DFT results

r²SCAN0 run on Cs₂Ag₂TiS₄ [P4₂/mcm] finished: unit-cell parameter a = 6.081 Å, unit-cell parameter c = 13.741 Å [expt.: a = 6.024, c = 13.566 Å (153 K, X-ray diffraction)]
MS2 run on chalcopyrite copper indium selenide [I-42d] finished: unit-cell parameter a = 5.788 Å, unit-cell parameter c = 11.640 Å [expt.: a = 5.8, c = 11.5 Å (chalcopyrite)]
r2SCAN run on Bi₇O₅F₁₁ [C2] finished: unit-cell parameter a = 13.537 Å, unit-cell parameter b = 5.538 Å, lattice angle β = 95.74 deg [expt.: a = 13.524, b = 5.529, c = 9.189 Å (293 K, powder X-ray diffraction, on the paper's own axes)]
PBEsol run on SrB₄O₇ (strontium tetraborate) [Pmn2₁] finished: unit-cell parameter a = 10.714 Å, unit-cell parameter b = 4.423 Å, unit-cell parameter c = 4.234 Å [expt.: a = 10.724, b = 4.447, c = 4.239 Å (diffraction, on the paper's own axes)]
r²SCANh run on rutile magnesium difluoride finished: unit-cell parameter a = 4.609 Å, unit-cell parameter c = 3.038 Å [expt.: a = 4.623, c = 3.052 Å (tetragonal, 298 K)]
PBE0 run on CaGa₂O₄ (monocalcium gallate) [Pna2₁] finished: unit-cell parameter a = 10.332 Å, unit-cell parameter b = 7.776 Å, unit-cell parameter c = 9.169 Å [expt.: a = 10.189, b = 7.725, c = 9.032 Å (diffraction, on the paper's own axes)]
vdW-DF3-opt2 run on brucite (magnesium dihydroxide) finished: unit-cell parameter a = 3.158 Å, unit-cell parameter c = 4.646 Å [expt.: a = 3.142, c = 4.766 Å (diffraction)]
PBE0 run on marcasite-type OsP2 [Pnnm] finished: unit-cell parameter a = 5.085 Å, unit-cell parameter b = 5.892 Å, unit-cell parameter c = 2.910 Å [expt.: a = 5.084, b = 5.874, c = 2.904 Å (single crystal, 120 K, single-crystal X-ray diffraction, on the paper's own axes)]
vdW-DF3-opt2 run on cyanospinel zinc potassium cyanide finished: unit-cell parameter a = 12.437 Å [expt.: a = 12.529 Å]
r²SCAN+rVV10 run on BaAl4Se7 [Pc] finished: unit-cell parameter a = 7.652 Å, unit-cell parameter b = 6.523 Å, unit-cell parameter c = 14.704 Å, lattice angle β = 121.17 deg
PBE+D3 run on YGa₂ [P6/mmm] finished: unit-cell parameter a = 4.185 Å, unit-cell parameter c = 4.018 Å [expt.: a = 4.217, c = 4.111 Å (diffraction)]
BEEF-vdW run on SrTa₂O₆ (strontium metatantalate) [Pnma] finished: unit-cell parameter a = 11.176 Å, unit-cell parameter b = 7.708 Å, unit-cell parameter c = 5.693 Å [expt.: a = 11.013, b = 7.632, c = 5.621 Å (diffraction, on the paper's own axes)]
BEEF-vdW run on LaB₄ (lanthanum tetraboride) [P4/mbm] finished: unit-cell parameter a = 7.314 Å, unit-cell parameter c = 4.187 Å [expt.: a = 7.324, c = 4.181 Å (UB4 type, powder, 298 K, X-ray diffraction)]
RPBE run on CrB-type niobium monoboride finished: unit-cell parameter a = 3.319 Å, unit-cell parameter b = 8.797 Å, unit-cell parameter c = 3.186 Å [expt.: a = 3.298, b = 8.724, c = 3.166 Å (diffraction, on the paper's own axes)]
HSEsol run on LiV₃O₈ (lithium trivanadate) [P2₁/m] finished: unit-cell parameter a = 6.651 Å, unit-cell parameter b = 3.524 Å, unit-cell parameter c = 11.612 Å, lattice angle β = 104.88 deg
vdW-DF-cx run on α-zirconium monosilicide finished: unit-cell parameter a = 6.972 Å, unit-cell parameter b = 3.779 Å, unit-cell parameter c = 5.294 Å [expt.: a = 6.968, b = 3.778, c = 5.291 Å (diffraction, on the paper's own axes)]
BLYP run on alpha-WB [I41/amd] finished: unit-cell parameter a = 3.174 Å, unit-cell parameter c = 17.186 Å [expt.: a = 3.11, c = 16.92 Å (tetragonal)]
HSE06 run on RbPSe₆ [Pca2₁] finished: unit-cell parameter a = 12.146 Å, unit-cell parameter b = 7.124 Å, unit-cell parameter c = 11.753 Å [expt.: a = 11.776, b = 6.858, c = 11.46 Å (293 K, diffraction, on the paper's own axes)]
vdW-DF-cx run on δ-TiH2 [Fm-3m] finished: unit-cell parameter a = 4.388 Å [expt.: a = 4.454 Å (high-temperature form, above 37 C)]
MS2 run on CaIrO₃ (calcium iridate) [Cmcm] finished: unit-cell parameter a = 3.169 Å, unit-cell parameter b = 9.771 Å, unit-cell parameter c = 7.283 Å [expt.: a = 3.136, b = 9.882, c = 7.299 Å (205 K, diffraction, on the paper's own axes)]
LAK run on wurtzite gallium(III) nitride [P6₃mc] finished: unit-cell parameter a = 3.220 Å, unit-cell parameter c = 5.238 Å [expt.: a = 3.189, c = 5.185 Å (300 K)]
PBE run on AlB2-type zirconium boride finished: unit-cell parameter a = 3.171 Å, unit-cell parameter c = 3.543 Å [expt.: a = 3.169, c = 3.531 Å (C32 (AlB2 type))]
PBE0 run on MnPSe₃ (manganese selenophosphate) [R-3] finished: unit-cell parameter a = 6.405 Å, unit-cell parameter c = 22.621 Å [expt.: a = 6.387, c = 19.996 Å (rhombohedral layered van der Waals, hexagonal setting, diffraction)]
r²SCANh run on GdNi [Cmcm] finished: unit-cell parameter a = 3.751 Å, unit-cell parameter b = 10.268 Å, unit-cell parameter c = 4.234 Å [expt.: a = 3.764, b = 10.329, c = 4.242 Å (diffraction, on the paper's own axes)]
HSEsol run on cubic diamond (carbon) finished: unit-cell parameter a = 3.535 Å [expt.: a = 3.567 Å (diamond, natural diamond)]
PBE run on GaV4S8 [F-43m] finished: unit-cell parameter a = 9.698 Å [expt.: a = 9.661 Å (300 K, X-ray powder diffraction)]
HSE06 run on W (wolfram) [Im-3m] finished: unit-cell parameter a = 3.163 Å [expt.: a = 3.165 Å (cubic, 293 K, asymmetric X-ray film method)]
HSE06 run on B3 beryllium selenide finished: unit-cell parameter a = 5.151 Å [expt.: a = 5.11 Å (zincblende)]
r²SCANh run on V5Si3 [I4/mcm] finished: unit-cell parameter a = 9.314 Å, unit-cell parameter c = 4.681 Å [expt.: a = 9.428, c = 4.755 Å (tetragonal)]
HSE06 run on Cs₃Sb₂Br₉ (caesium antimony bromide) [P-3m1] finished: unit-cell parameter a = 8.104 Å, unit-cell parameter c = 9.871 Å [expt.: a = 7.902, c = 9.712 Å (layered vacancy-ordered perovskite, 300 K, powder XRD)]
revPBE run on L12 FeNi3 [Pm-3m] finished: unit-cell parameter a = 3.569 Å [expt.: a = 3.55 Å (cP4)]
BLYP run on C14 ScFe2 [P63/mmc] finished: unit-cell parameter a = 4.963 Å, unit-cell parameter c = 8.130 Å [expt.: a = 4.953, c = 8.093 Å (C14 MgZn2 type, polycrystal, X-ray diffraction)]